Computed values

Ag$_{6}$MgF$_{12}$ in R$\bar{3}$, rhombohedral, (21$\bar{3}$1) surface
functional: r2SCAN
surface formation energy: 0.32 J m⁻²

Mg$_{2}$CoH$_{5}$ in I4mm, tetragonal
functional: HSE06
calculated band gap E$_{g}$: 1.03 eV
experimental value: Mg2CoH5 (P4/nmm): band gap 2.0 eV (empty Mg p-states to valence band edge, X-ray absorption and emission)

C3H6ON2 in I41/a
functional: diffusion Monte Carlo on cohesion (with LDA's fixed nodes, against r2SCAN+rVV10)
cohesive energy correction ΔE$_{coh}$ from diffusion quantum Monte Carlo: 0.00 eV/atom

Tm$_{2}$NiSn$_{6}$ in Cmmm, orthorhombic
functional: r2SCAN+rVV10
compression modulus: 75 GPa

B$_{4}$C in Cm, monoclinic, element: C
functional: r2SCAN, with a core hole
average C 1s core-electron binding energy (CEBE) in the core-hole approach: 282.44 eV
range of C 1s core-level binding energies across sites: 2.16 eV

Na$_{2}$MgCl$_{4}$ in Pbam, orthorhombic
functional: r2SCAN
net magnetic moment μ: 0.00 μB/atom

LaCr2Si2C in P4/mmm
functional: r2SCAN
average volume per atom: 15.0 Å^3/atom

FePSe in P2$_{1}$/c, monoclinic
functional: r2SCAN
calculated band gap E$_{g}$: 1.20 eV

In2AlSb3 in Imm2
functional: r2SCAN+rVV10
average volume per atom: 32.7 Å^3/atom

HfTiO$_{4}$ in P2$_{1}$2$_{1}$2, orthorhombic
functional: r2SCAN
compression modulus: 219 GPa
experimental value: HfTiO4 (columbite-type (alpha-PbO2), disordered cations, Pbcn): bulk modulus 147 GPa (ceramic, 300 K, high-pressure x-ray diffraction)

TlOH·H$_{2}$O in Cmc2$_{1}$, orthorhombic
functional: rev-vdW-DF2
net magnetic moment μ: 0.00 μB/atom

chalcopyrite AgGaTe$_{2}$
functional: PBEsol
enthalpy of formation: -0.23 eV/atom
experimental value: formation enthalpy -140.2 kJ/mol